Simulation summary

| compound | symmetry | lab value | method | result |
|---|---|---|---|---|
| Ce4US10 | #87 | - | DFT-r2SCAN | magnetisation μ$_{0M}$ 0.066 T |
| CaPd9Sb2 | P4/mmm | - | DFT-r2SCAN | interband ε$_2$ averaged over 800–2500 nm 45 |
| Na$_2$Ca$_3$PuO$_6$ | C2/m, No. 12 | - | DFT-r2SCAN | net magnetization 0.00 μ_B/atom |
| Ca$_2$Mg$_3$In | R$\bar{3}$m, No. 166 | - | DFT-r2SCAN | 450 nm reflectance 56 %; 550 nm reflectance 73 %; 633 nm reflectance 76 %; 650 nm reflectance 75 % |
| Ba$_4$CdIn | P4/mmm, No. 123 | - | DFT-r2SCAN | 450 nm reflectance 41 %; 550 nm reflectance 51 %; 633 nm reflectance 57 %; 650 nm reflectance 58 % |
| La$_2$Ir$_4$ZnP$_3$ | P$\bar{4}$m2, No. 115 | - | DFT-r2SCAN | intraband plasma frequency 3.13 eV; RMS Fermi velocity 4.01 ×10⁵ m/s; resistivity–mean free path product (ρλ) 21.7 ×10⁻¹⁶ Ω m²; minimum plasma frequency 1.90 eV; largest intraband plasma frequency 3.59 eV; resistivity scaling figure of merit ρλ for the best axis 16.7 ×10⁻¹⁶ Ω m² |
| InSnSe$_2$ | R$\bar{3}$m, No. 166 | - | r²SCAN+rVV10 | shear modulus 19.0 GPa; E-modulus 51.5 GPa; Poisson's ratio σ 0.35; density 6.32 g/cm³; modulus of hydrostatic compression 58.0 GPa; universal anisotropy index A^U 1.7 |
| Y4AlSi4 | C2/m | - | DFT-r2SCAN | Bader partial charge averaged over Y sites 1.52 e; Bader partial charge averaged over Al sites 0.59 e; Bader partial charge averaged over Si sites -1.66 e |
| Ta$_2$Ni$_9$Zn | P4/mmm, No. 123 | - | DFT-r2SCAN | occupation n_5d per Ta atom 4.1; barycentre of the filled part of the Ta 5d band referenced to the Fermi energy -4.07 eV; occupation n_3d per Ni atom 8.9; barycentre of the filled part of the Ni 3d band referenced to the Fermi energy -2.55 eV; occupation n_3d per Zn atom 10; barycentre of the filled part of the Zn 3d band referenced to the Fermi energy -7.53 eV |
| Gd(SO$_4$)(OH) | P2$_1$/c, No. 14 | volume 10.84 Å³/atom (100 K, diffraction) | DFT-r2SCAN | volume 11.0 Å3/atom |
| YbCu$_4$Ag | F$\bar{4}$3m, No. 216 | - | DFT-r2SCAN | interband contribution to ε$_2$ at 0.5 eV 121; interband contribution to ε$_2$ at 0.75 eV 46; interband contribution to ε$_2$ at 1 eV 29; interband contribution to ε$_2$ at 1.25 eV 34; interband contribution to ε$_2$ at 1.5 eV 19; interband contribution to ε$_2$ at 2 eV 13 |
| Sr3RhZn | Pmmn | - | DFT-r2SCAN | 450 nm reflectance 56 %; 550 nm reflectance 52 %; 633 nm reflectance 49 %; 650 nm reflectance 49 % |
| Y$_2$AuGa$_3$ | Fmmm, No. 69 | - | DFT-r2SCAN | Re ε$_r$ at 633 nm wavelength -3.8; absorptive part ε$_2$ of the complex permittivity for 633 nm light 18 |
| AgAu | Pmma, No. 51 | - | DFT-r2SCAN | occupation n_4d per Ag atom 9.9; barycentre of the filled part of the Ag 4d band referenced to the Fermi energy -4.58 eV; occupation n_5d per Au atom 9.8; barycentre of the filled part of the Au 5d band referenced to the Fermi energy -4.28 eV |
| KTlPb$_2$Cl$_6$ | R3, No. 146 | - | r²SCAN+rVV10 shifted to the HSE06 gap | ordinary index n$_o$ at 589 nm (E ⊥ c) 2.03; c-axis refractive index at 589 nm 1.98 |
| CuNb$_4$S$_8$ | P6$_3$/mmc, No. 194 | - | DFT-r2SCAN | (ρλ)_max (worst transport axis) 63.4 ×10⁻¹⁶ Ω m² |